Q: What does r2SCAN meta-GGA give for Sc4InSbO (space group #63)?
A: The mean atomic volume is 20.2 Å³ per atom.

Task: estimate the r2SCAN meta-GGA result for intermetallic TiNi8 (space group #139).
Answer: mean atomic volume 10.9 Å³ per atom

Task: estimate the r²SCAN+rVV10 result for CsTl2BiBr6 (space group R3).
Answer: mean atomic volume 40.4 Å³ per atom

Q: What does r2SCAN meta-GGA give for Mg14FeZn (space group Amm2)?
A: The mean atomic volume is 21.0 Å³ per atom.

Task: estimate the r2SCAN meta-GGA result for intermetallic Y2AuZn (space group #123).
Answer: mean atomic volume 22.8 Å³ per atom

Q: What does r2SCAN meta-GGA give for intermetallic Mg2Ir3Al9 (space group #63)?
A: The mean atomic volume is 16.1 Å³ per atom.

Task: estimate the r²SCAN+U result for PbMn(SeO4)2 (space group #155).
Answer: mean atomic volume 13.6 Å³ per atom

Q: What does r²SCAN+rVV10 give for KEu2Br6 (space group P-31m)?
A: The mean atomic volume is 37.0 Å³ per atom.

Q: What does r2SCAN meta-GGA give for intermetallic FeIr2Cu (space group #166)?
A: The mean atomic volume is 13.2 Å³ per atom.

Q: What does r2SCAN meta-GGA give for intermetallic LaPt3Au9 (space group #12)?
A: The mean atomic volume is 18.8 Å³ per atom.

Experiment gives Nb3Si (P42/n) a volume of 16.95 Å³/atom (diffraction).
Task: estimate the r2SCAN meta-GGA result for Ti3P-type Nb3Si (space group #86).
Answer: mean atomic volume 17.0 Å³ per atom

Q: What does r2SCAN meta-GGA give for CoTi6N3 (space group P21/m)?
A: The mean atomic volume is 12.0 Å³ per atom.

Experimentally, DyAl2Si2 (P-3m1) has a volume of 19.93 Å³/atom (diffraction).
Q: What does r2SCAN meta-GGA give for DyAl2Si2 (space group P-3m1)?
A: The mean atomic volume is 19.9 Å³ per atom.

Task: estimate the r2SCAN meta-GGA result for intermetallic Mn6CoRu (space group #65).
Answer: mean atomic volume 13.5 Å³ per atom

Q: What does r2SCAN meta-GGA give for ZrV(PO4)3 (space group #161)?
A: The mean atomic volume is 13.9 Å³ per atom.

Task: estimate the r2SCAN meta-GGA result for La2MgNi4Ga3 (space group P-4m2).
Answer: mean atomic volume 17.8 Å³ per atom

Measurements on CaAuSn (Pnma) find a volume of 23.54 Å³/atom (diffraction).
Q: What does r2SCAN meta-GGA give for intermetallic CaAuSn (space group #62)?
A: The mean atomic volume is 24.0 Å³ per atom.

Q: What does r²SCAN+rVV10 give for RbBaPSe4 (space group #11)?
A: The mean atomic volume is 31.4 Å³ per atom.

Task: estimate the r2SCAN meta-GGA result for Sc2PdAl (space group Fm-3m).
Answer: mean atomic volume 18.8 Å³ per atom

Task: estimate the r2SCAN meta-GGA result for calcium yttrium sulfide (Ca5YS6) (space group #12).
Answer: mean atomic volume 22.6 Å³ per atom

Q: What does r²SCAN+rVV10 give for bismuth zirconium chloride (BiZrCl2) (space group #2)?
A: The mean atomic volume is 26.8 Å³ per atom.

Q: What does r²SCAN+rVV10 give for Rb5NbS4Cl2 (space group #38)?
A: The mean atomic volume is 34.8 Å³ per atom.

Q: What does r2SCAN meta-GGA give for cesium manganese rhodium arsenide (CsMnRhAs2) (space group #119)?
A: The mean atomic volume is 24.2 Å³ per atom.

Q: What does r²SCAN+rVV10 give for C18H26N4O12Zn (space group P-1)?
A: The mean atomic volume is 8.4 Å³ per atom.